Calculations on MgInAlS$_4$ (magnesium indium aluminum sulfide) (R3m) with r2SCAN yield a modulus of rigidity of 17 GPa and a tensile modulus of 42 GPa.

With r²SCAN+rVV10, we obtain for Be$_2$TeSe (I$\bar{4}$2d) (temperature: 300) a lattice contribution to the thermal conductivity at room temperature, maximized over direction (Boltzmann equation, r2SCAN functional) of 44.75 W/(m·K), an average LTC at room temperature excluding isotope scattering, from r2SCAN Boltzmann transport calculations of 70.39 W/(m·K), a r2SCAN BTE 4ph share of heat-carrying phonon scattering at room temperature of 6.1 %, a cutoff MFP giving half of the total lattice thermal conductivity at room temperature by the BTE with the r2SCAN meta-GGA of 161.5 nm, a κ$_L$ along a at room temperature (BTE, r2SCAN) of 44.20 W/(m·K) and a BTE-calculated b-direction phonon thermal conductivity κ$_{ph}$ at room temperature in r2SCAN of 44.20 W/(m·K).

With r2SCAN, we obtain for W$_6$O$_{15}$N (Pmma) (remark: the magnetic order is undecided) a highest magnetic moment on any atom of 0.06 μ_B, a saturation magnetisation μ_0M_s of 0.02 T, an absolute spin polarisation at the Fermi level of 42 % and an energy change from FM to the most stable non-FM ordering of 1 meV per magnetic atom.

Calculations on AlGeTe (R$\bar{3}$m) with HSE06 yield a calculated minimum direct band gap of 1.26 eV and a bandgap calculated with spin–orbit coupling (SOC) of 1.19 eV.

Calculations on SrCaZnP2 (Cmc21) with r2SCAN yield a volume of 24.5 Å³ per atom.

With r²SCAN with the coupling to phonons, we obtain for Sc6Zr2HC6O (Fm-3m) (spin-orbit: if heavy) a r2SCAN electronic specific heat coefficient γ, including any spin-orbit correction of 6.68 mJ/(mol K²).

With r²SCAN+rVV10, we obtain for GaAlSe$_3$ (gallium aluminum selenide) (Cc) a D$_{calc}$ of 4.47 g/cc, a decomposition energy ΔE$_d$ (compound minus competing phases) of 7 meV atom⁻¹ and a cohesive energy per atom of 3.81 eV atom⁻¹.

Calculations on La$_5$Mg$_3$N$_7$ (lanthanum magnesium nitride) (P6$_3$/mmc) with r²SCAN with the gap of HSE06, with independent particles yield an imaginary part of the film's refractive index at 193 nm of 1.42 and a thin-film refractive index (n) at λ = 193 nm of 2.39.

Calculations on the (01-15) surface of BiTeF (R-3m) with r2SCAN yield a surface energy of 0.29 J/m².

Calculations on CaRe2O8 (P-3) with r²SCAN0 yield a volume of 16.4 Å³ per atom.

With r2SCAN, we obtain for AlBO3 (C2/c) a K$_0$ of 85 GPa. Experiment gives AlBO3 (R-3c) a bulk modulus of 207.2 GPa (synchrotron powder XRD in a diamond anvil cell at room temperature).

Calculations on the (103) surface of ErNiZnSi2 (I-4m2) (no spin) with r2SCAN yield a surface energy of 1.41 J/m².

Calculations on the (211) face of Mg-Ag compound Mg$_3$Ag (Pm$\bar{3}$m) with PBEsol yield a workfunction of 3.77 eV.

With r²SCAN+rVV10, we obtain for gallium bismide (P4/nmm) a volume of 26.9 Å³ per atom.

With r²SCAN+rVV10, we obtain for Be$_4$AsTe$_3$ (I$\bar{4}$2m) an E$_{form}$ of -0.30 eV atom⁻¹.

With r2SCAN, we obtain for NiHfGe$_2$O$_7$ (P1) a modulus of rigidity of 59 GPa and a tensile modulus of 150 GPa.